Zr3Mo3Bi2 (R32) by PET-MAD-S 1.6 (machine-learned potential) -> average volume per atom 19.6 Å3/atom
TaAl5 (P6_322) by EAM (force field) -> average volume per atom 16.8 Å3/atom
Li2TaSe2 (P-4m2) by PBEsol -> average volume per atom 19.8 Å3/atom
manganese monotelluride (P6_3/mmc) by PBEsol -> average volume per atom 21.1 Å3/atom [measured: MnTe (Fm-3m): volume = 26.73 Å³/atom (diffraction)]
wurtzite SiGe (P63mc) by GFN1-xTB (tight binding) -> average volume per atom 23.2 Å3/atom
HfSiO4 (Cmmm) by PW91 -> average volume per atom 10.5 Å3/atom [measured: HfSiO4 (I41/amd): volume = 10.73 Å³/atom (diffraction)]
ordered Co2Hf0.5Zr0.5Si2 (C2/m), biaxial ε∥ = -0.8%, (001) plane by PET-OMat-S (machine-learned potential) -> average volume per atom 13.3 Å3/atom
CuInSn2O6 (Pmm2), uniaxial strain ε = -1.2% along [001] by MACE-MPA-0 (machine-learned potential) -> average volume per atom 14.5 Å3/atom
Ca2CrO4 (I4/mmm), biaxial ε∥ = -1.5%, (001) plane by PBE -> average volume per atom 11.7 Å3/atom
VReSTe3 (P3m1), at 2 GPa by PBE+D3(BJ) -> average volume per atom 20.2 Å3/atom
ordered In0.2Ga0.8Sb (R3m) by PET-OMAD-S (machine-learned potential) -> average volume per atom 29.7 Å3/atom
CrMoN2 (P-3m1) by MACE-MPA-0 (machine-learned potential) -> average volume per atom 9.3 Å3/atom